First-principles data

Q: What does PET-MAD-S 1.6+D3(BJ) (machine-learned potential) give for Ti2Pt2GeSi (R3m) (-1% biaxial strain in the (11-20) plane)?
A: The volume is 16.7 Å3/atom.

Task: estimate the DFT-PBE result for cadmoselite (CdSe) (+3% uniaxial strain along [0001]).
Answer: volume 30.4 Å3/atom
Experimentally, unstrained CdSe (P63mc) has a volume of 28.05 Å³/atom (diffraction).

Q: What does DFT-PBEsol give for TiW3Al2C2 (P-6m2)?
A: The volume is 13.1 Å3/atom.

Q: What does PET-MAD-S 1.6 (machine-learned potential) give for HfTiCu2Ge2 (Cmcm)?
A: The volume is 15.2 Å3/atom.